According to DFT (PBE), NiFe (space group C2/m, monoclinic) (-1.5% uniaxial strain along [010]) has a volume per atom of 11.3 Å³ per atom. Experimentally, unstrained NiFe (P4/mmm) has a volume of 11.49 Å³/atom (diffraction).